[DFT-PBEsol] Cs2NaNbOF5 (I4mm), +0.5% uniaxial strain along [110]: calculated electronic band gap = 0.00 eV
[MS1] InB6N4As3 (Imm2, #44), -2.4% equibiaxial strain in (010): mean density of states in a window of roughly ±0.4 eV centred on EF = 0.055 states/eV per atom
[TASK] Pb2HgSnS4 (Pmm2, #25): mean density of states in a window of roughly ±0.2 eV centred on EF = 0.084 states/eV per atom
[HSE03] Ta4ReSe10 (Cm, #8): calculated electronic band gap = 0.00 eV
[DFT-HSE06] MnSn2TaO8 (Cmm2, #35): calculated electronic band gap = 2.33 eV
[DFT-PBEsol] NaBaCdAs (P4/nmm), on the lattice of NaBaCdSb: elastic stiffness c11 = 25.10 GPa, elastic stiffness c12 = 19.66 GPa, elastic stiffness c13 = 9.47 GPa, elastic stiffness c33 = 22.15 GPa, elastic stiffness c44 = 7.11 GPa
[DFT-PBEsol] Ru3Co4Sn2 (P-3m1, #164) (remark: not the ground state): calculated electronic band gap = 0.00 eV
[SevenNet-l3i5+D3(BJ) (machine-learned potential)] C5H12O4 (I-4, #82), at 8 gigapascals: V/N = 6.0 A^3/atom [measured: C5H12O4 (I-4) at ambient pressure: volume 7.49 Å³/atom (15 K, diffraction)]